Volume, by material and method

### Cr3Si-type V3Pt
| source | value | notes |
|---|---|---|
| lab | 13.89 Å³/atom | diffraction |
| lab | 13.95 Å³/atom | diffraction |
| DFT (LDA) | 13.09 Å³/atom | calculated |
| DFT-PBEsol | 13.43 Å³/atom | calculated |
| DFT-r2SCAN | 13.72 Å³/atom | calculated |

### Ho7FeI12 (R-3)
| source | value | notes |
|---|---|---|
| lab | 35.89 Å³/atom | 293 K, diffraction |
| r2SCAN+rVV10 | 35.63 Å³/atom | calculated |

### Ni(C2H3N)2Br2·4H2O (P21/c)
| source | value | notes |
|---|---|---|
| lab | 11.73 Å³/atom | 153 K, diffraction |
| r2SCAN+rVV10 | 11.16 Å³/atom | calculated |

### Y2ReB6 (Pbam)
| source | value | notes |
|---|---|---|
| lab | 10.81 Å³/atom | diffraction |
| DFT-r2SCAN | 10.84 Å³/atom | calculated |

### CdC6O4Cl2·3H2O (C2/c)
| source | value | notes |
|---|---|---|
| lab | 11.47 Å³/atom | 293 K, diffraction |
| r2SCAN+rVV10 | 10.89 Å³/atom | calculated |

### Na2MgSi5O12 (P2/c)
| source | value | notes |
|---|---|---|
| lab | 10.20 Å³/atom | diffraction |
| DFT-r2SCAN | 10.16 Å³/atom | calculated |

### C6H6Br2Cl2CuN4 (P21/c)
| source | value | notes |
|---|---|---|
| lab | 13.75 Å³/atom | 295 K, diffraction |
| r2SCAN+rVV10 | 13.01 Å³/atom | calculated |

### orthorhombic Nd2TiO5
| source | value | notes |
|---|---|---|
| lab | 14.61 Å³/atom | diffraction |
| r2SCANh | 14.75 Å³/atom | calculated |
| DFT-r2SCAN | 14.83 Å³/atom | calculated |

### C4H12Cl2CoN20 (P4nc)
| source | value | notes |
|---|---|---|
| lab | 10.23 Å³/atom | 153 K, diffraction |
| DFT-PBEsol | 9.75 Å³/atom | calculated |
| DFT-HSE06 | 10.75 Å³/atom | calculated |
| DFT-r2SCAN | 10.04 Å³/atom | calculated |

### Rb4CdCl6 (R-3c)
| source | value | notes |
|---|---|---|
| lab | 31.61 Å³/atom | diffraction |
| DFT-r2SCAN | 31.99 Å³/atom | calculated |
| r2SCAN+rVV10 | 30.86 Å³/atom | calculated |

### Gd6C3Cl5 (C2/m)
| source | value | notes |
|---|---|---|
| lab | 22.19 Å³/atom | diffraction |
| DFT-PBE | 22.48 Å³/atom | calculated |
| DFT-r2SCAN | 22.14 Å³/atom | calculated |

### orthorhombic La2CoO4
| source | value | notes |
|---|---|---|
| lab | 13.50 Å³/atom | diffraction |
| PBE0 | 13.85 Å³/atom | calculated |
| DFT-HSE06 | 13.84 Å³/atom | calculated |
| DFT-r2SCAN | 13.78 Å³/atom | calculated |

### sarrabusite (Pb5Cu(SeO3)4Cl4)
| source | value | notes |
|---|---|---|
| lab | 18.39 Å³/atom | diffraction |
| DFT-r2SCAN | 18.12 Å³/atom | calculated |
| r2SCAN+U | 18.11 Å³/atom | calculated |

### C3H9N3O3 (P-1)
| source | value | notes |
|---|---|---|
| lab | 9.51 Å³/atom | 120 K, diffraction |
| r2SCAN+rVV10 | 9.03 Å³/atom | calculated |

### ThCr2Si2-type TlCo2S2
| source | value | notes |
|---|---|---|
| lab | 18.13 Å³/atom | diffraction |
| DFT-PBE | 18.21 Å³/atom | calculated |
| DFT-r2SCAN | 18.83 Å³/atom | calculated |

### La4Sb3 (I-43d)
| source | value | notes |
|---|---|---|
| lab | 32.08 Å³/atom | diffraction |
| DFT-r2SCAN | 32.83 Å³/atom | calculated |
| DFT-PBE | 32.71 Å³/atom | calculated |
| r2SCAN+rVV10 | 32.34 Å³/atom | calculated |